[HSE06] C2 Si2 Zn1 [R-3m]: mean atomic volume = 12.5 Å3/atom
[r2SCAN+rVV10] ordered Mg0.5Cd0.5I2 [R-3m], (0001) slab: γ_surf = 0.10 J/m^2
[r2SCAN+rVV10] ordered W0.5Mo0.5S2 [P-6m2]: ε(0) = 11.2
[r2SCAN] Dy1 O19 Ta7 [P-6c2]: density = 8.67 g cm⁻³, formation energy ΔEcp relative to the most competing phases = -3 meV atom⁻¹
[r2SCAN] Al4 Au8 Y1 [I4/mmm]: net magnetic moment μ = 0.00 μB per atom
[HSE06] Ca3 O8 V2 [C2/m]: theoretical minimum direct band gap = 5.33 eV, density = 3.41 g cm⁻³, formation energy ΔEcp relative to the most competing phases = 10 meV atom⁻¹; vs experimental value: Ca3 O8 V2 (II, trigonal, R3c): density 3.172 g/cm³; Ca3 O8 V2 (R3c): optical gap 3.55 eV (powder, UV-vis diffuse reflectance onset)
[HSE06] O3 W1 [P-3]: theoretical minimum direct band gap = 3.91 eV, density = 6.76 g cm⁻³, formation energy ΔEcp relative to the most competing phases = 8 meV atom⁻¹; vs experimental value: O3 W1 (P21/c): smallest direct gap 3.5 eV (direct optical gap, photoelectrochemical), density 7.16 g/cm³ (specific gravity)
[HSE06] BiB3O6 [Pca21]: theoretical minimum direct band gap = 5.53 eV
[r2SCAN] CaBe2Ge2 [P4/nmm], (101) surface: γ_surf = 0.95 J/m^2
[r2SCAN with the gap of HSE06, with independent particles] Be5 C1 N2 [I-4m2]: highest principal refractive index n_max (λ → ∞) = 2.20, WDD single-effective-oscillator energy Eo = 10.3 eV
[r2SCAN] Cs2 O4 Ti1 Zn1 [P2_1]: shear modulus G = 22 GPa, tensile modulus = 56 GPa
[r2SCAN] Ga1 Si2 [R-3m]: shear modulus G = 35 GPa, tensile modulus = 91 GPa
[PBE0] As2 Cs2 Er2 O12 W1 [P2_12_12_1]: electronic part of the relative permittivity (εel) = 2.76
[r2SCANh] tri-α-PbO2-type ZnTa2O6: formation energy = -2.81 eV per atom
[r2SCAN] C2 Mg8 N1 O9 Ti4 [P-3m1]: mean atomic volume = 9.5 Å3/atom
[r2SCAN+rVV10] ordered In1.2Ga0.8Te5 [C2/m]: mean atomic volume = 33.7 Å3/atom